Computed values

r2SCAN, from the Fermi surface run on SrAlSi5 in Pnma finished: mean plasma frequency = 3.60 eV
r²SCAN run on K2ZrSi3O9·H2O in P212121 finished: formation energy = -2.7 eV per atom
r²SCAN run on MoTi2GeC in Cmcm, spin-orbit: if heavy finished: phonon-limited resistivity at 300 K along the best direction in r2SCAN, with any correction for spin-orbit coupling = 40.28 μΩ cm, ratio of the highest to the lowest resistivity by direction in r2SCAN, with any correction for spin-orbit coupling = 2.10, phonon-limited resistivity at 77 K by Ziman's formula in r2SCAN, with any correction for spin-orbit coupling = 5.87 μΩ cm, rise of the phonon-limited resistivity with temperature at 300 K in r2SCAN, with any correction for spin-orbit coupling = 0.404 % per K, Drude lifetime of the electrons at 300 K in r2SCAN, with any correction for spin-orbit coupling = 11.5 fs, plasma energy in r2SCAN, with any correction for spin-orbit coupling = 2.87 eV
r²SCAN run on YLaSb2Se6 in Pmn21 finished: theoretical least direct gap = 1.41 eV
a learned potential, quasi-harmonic to first order, on a structure that the potential relaxed and DFT didn't run on Mn9CoZn2N12 in Fmmm finished: thermal expansion along c at 300 K by a learned potential = 10.3 10⁻⁶/K
HSE run on InZn2OF5 in Cmmm finished: theoretical least direct gap = 4.10 eV
r2SCAN+rVV10 run on KI (potassium iodide) in P63/mmc finished: volume = 54 Å³ per atom; vs lab value: KI (Fm-3m): volume = 43.78 Å³/atom (diffraction)
r2SCAN+U run on Cu2Ac2O5 in Pbam, temperature: 300 finished: share of the heat-carrying phonons' scattering that is by four-phonon collisions at 300 K by the Boltzmann equation in r2SCAN+U = 8.5 %, free path beyond which half of the heat is carried at 300 K by the Boltzmann equation in r2SCAN+U = 17.8 nm
G₀W₀@PBEsol run on Ca2Ni2Cd in Immm, start: PBEsol finished: lifetime of electrons at 2 eV by G0W0 from PBEsol = 5.0 fs, inelastic mean free path of electrons at 2 eV by G0W0 from PBEsol = 1.8 nm, lifetime of holes at 2 eV by G0W0 from PBEsol = 2.5 fs, inelastic mean free path of holes at 2 eV by G0W0 from PBEsol = 0.3 nm, inelastic mean free path of electrons at 5 eV by G0W0 from PBEsol = 0.4 nm
HSE run on AlMgSm3S7 in P63 finished: density = 4.66 g/cm³, energy above competing phases = 4 meV/atom
r2SCAN+rVV10 run on Tl2SiTe3 in P-1 finished: bulk modulus = 17 GPa
vdW-DF-cx run on Ti2NS2 in P-3m1 finished: magnetic moment = 0.0 μB per atom